First-principles data

According to GGA-PBEsol, Ti8Si5Ge3 in P2/m (+2% uniaxial strain along [001]) has a longest distance from Si to its first shell of neighbours of 3.028 Å and a mean transverse strain of -0.737 %.

According to GW (G₀W₀@PBE), In2GeSiO7 in Cm has a computed band gap of 4.37 eV.

According to HSE06@PBE, KLi2BN2 in I4/mmm (+1.5% biaxial strain in the (110) plane) has a computed band gap of 4.70 eV.

At the PBE+D3 level, cubic perovskite AlLaO3 (-3% uniaxial strain along [001]) shows a volume of 10.8 Å³ per atom. In the lab, unstrained AlLaO3 (Pm-3m) shows a volume of 11.11 Å³/atom (diffraction).